First-principles data

At the PET-MAD-S 1.6 (machine-learned potential) level, InGaAl2Sb4 (indium gallium aluminum antimonide) in #8 shows an average volume per atom of 30.7 Å³ per atom. According to DFT (PBE), Ti3C2Ge MAX phase has an average volume per atom of 12.4 Å³ per atom. According to MACE-MPA-0 (machine-learned potential), PdNiGe2 in Pmn21 has an average volume per atom of 15.2 Å³ per atom. According to r2SCAN meta-GGA, V3MoO6 in R3 (+0.8% biaxial strain in the (0001) plane) (remark: doubtful) has an average volume per atom of 10.3 Å³ per atom. In experiments on ZrAl3 (I4/mmm) at ambient pressure, the volume is 17.34 Å³/atom (diffraction). At the DFT (PBE) level, D023 ZrAl3 in I4/mmm (at 8 GPa) shows an average volume per atom of 16.3 Å³ per atom. At the CHGNet 0.3.0 (machine-learned potential) level, ScTa in Pmmn shows an average volume per atom of 20.5 Å³ per atom. Experiment gives unstrained BN (P63/mmc) a volume of 9.04 Å³/atom (diffraction). According to rev-vdW-DF2, hexagonal BN (biaxially strained by +3% in the (0001) plane) has an average volume per atom of 9.5 Å³ per atom. At the DFT (PBE) level, RuPtCu2Al8 intermetallic in #5 (biaxially strained by -0.5% in the (001) plane) shows an average volume per atom of 15.5 Å³ per atom.